According to DFT (PBE), Zn substituting for Na in NaFeO2 in C2/m (1 in 8) has an a of 5.359 Å, a lattice parameter b of 3.023 Å, a c-axis length of 5.582 Å, an average bond length at the dopant site (6 nearest neighbors) of 2.212 Å and a relative change in volume per atom of -1.212 %.
According to DFT (PBE), orthorhombic Zr₃CN₂(001) in Immm, No. 71 (4.9 Å film) has a density of electronic states g(E) within roughly 0.2 eV on either side of the Fermi level of 0.320 states/eV per atom.
According to DFT (PBEsol), the (100) surface of rutile-type ZrO2 in P42/mnm (12.3 Å film) has a calculated lowest direct bandgap of 3.612 eV. When bulk ZrO2 (monoclinic, P21/c) is measured, the smallest direct gap is 5.3 eV (electron energy loss spectroscopy).
According to rev-vdW-DF2, a neutral C-on-Ge antisite defect (next to 1 C) in hexagonal Ge₅C in P-62m, No. 189 (36-atom cell, C-rich) (remark: doubtful: it includes the strain energy of another functional's geometry) has a formation energy E_f of 2.8 eV.
At the DFT (PBE) level, a (0001) film of Hf₃Sc (about 10 Å thick) shows an E_vac − EF of 4.2 eV.
At the revPBE level, Ge substituting for P (next to 2 Al and 2 Ga) in Ga4Al4P3As5 in Pm (1 in 6) (remark: doubtful: it includes the strain energy of another functional's geometry) shows an energy of substitution of 1.7 eV.
According to DFT (PBE), orthorhombic BiAgS(010) in Pnma, No. 62 (4.4 Å film) has a specific surface energy of 0.2 J/m².
According to DFT (PBE), a neutral Nb vacancy in NbWS4 in P-6m2 (24-atom cell) has a density of electronic states g(E) within roughly 0.4 eV on either side of the Fermi level of 0.282 states/eV per atom.
According to DFT (PBEsol), orthorhombic nickel monosilicide(001) in Pnma, No. 62 (8.3 Å film) has a density of electronic states g(E) within roughly 0.2 eV on either side of the Fermi level of 0.506 states/eV per atom.
At the RPBE level, trigonal AlCuNi in P3m1, No. 156 shows a density of electronic states g(E) within roughly 0.4 eV on either side of the Fermi level of 0.605 states/eV per atom.
According to DFT (PBE), a neutral Sc-on-Si antisite defect in cubic Ir₇Sc₄Si₆ in Im-3m, No. 229 (34-atom cell, from the pure elements) has a formation energy E_f of 1.2 eV.
According to PET-OMAD-S (machine-learned potential), monoclinic ReMoS₄ in Cm, No. 8 (remark: doubtful: it includes the strain energy of another functional's geometry) has a formation energy from the elements of -0.7 eV per atom.
At the r²SCAN+D3(BJ) level, the (11-20) face of rhombohedral MgGeN₂ (magnesium germanium nitride) in R3m, No. 160 (6.4 Å film) shows an electron affinity (EA) of 3.9 eV.
According to PET-OMat-S (machine-learned potential), the (110) surface of CoCuAl in F-43m (7.7 Å film) has a specific surface energy of 0.6 J/m².
At the DFT (PBE) level, monoclinic K₅Cl₃Br₂(100) in C2/m, No. 12 (19.9 Å film) shows an electron affinity (EA) of 2.5 eV.
According to PBE+D3(BJ), the (001) surface of Ba2CuO3 in Immm (19.4 Å film) (remark: doubtful: it includes the strain energy of another functional's geometry) has a specific surface energy of 0.6 J/m².
At the PW91 level, NaCl-type scandium monoantimonide(001) (5.9 Å film) (remark: doubtful) shows a density of electronic states g(E) within roughly 0.2 eV on either side of the Fermi level of 0.140 states/eV per atom.
At the DFT (PBE) level, a neutral vacant P site (site 2 of 3) in orthorhombic Al₆P₅As in Pmm2, No. 25 (24-atom cell, from the pure elements) shows a formation energy E_f of 4.1 eV.
At the HSE06+D3(BJ)-ATM level, a sheet of orthorhombic SnO (stannous oxide) in Pmn2₁, No. 31 (1 layer) shows an electron affinity (EA) of 2.6 eV. Experiment gives SnO (P4/nmm) an electron affinity of 3.8 eV (printed film about 4 nm thick, UPS).
At the r2SCAN meta-GGA level, Cu2AlInSe4 in I-4 shows a θD^el of 264.4 K.
According to LAK, a neutral O vacancy (next to 1 Ge) in Sn2GeSiO8 in C2 (24-atom cell, from the pure elements) (remark: doubtful: it includes the strain energy of another functional's geometry) has a formation energy E_f of 4.0 eV.
According to DFT (PBEsol), monoclinic In₄Te₅S in Cm, No. 8 has a crystallographic density Dx of 5.530 g/cm³, a mean nearest-neighbour (NN) spacing of 2.674 Å, an a of 7.490 Å, a lattice parameter b of 12.83 Å, a c-axis length of 7.464 Å and a conventional unit cell angle β of 108.9 degrees.
According to DFT (PBEsol), a neutral native Ge interstitial in trigonal Sn₃CGe₂ in P3m1, No. 156 (24-atom cell, from the pure elements) has a formation energy E_f of 1.3 eV.
According to DFT (PBE), a neutral Zn interstitial in wurtzite ZnTe in P63mc (36-atom cell, Zn-rich) has a formation energy E_f of 1.7 eV.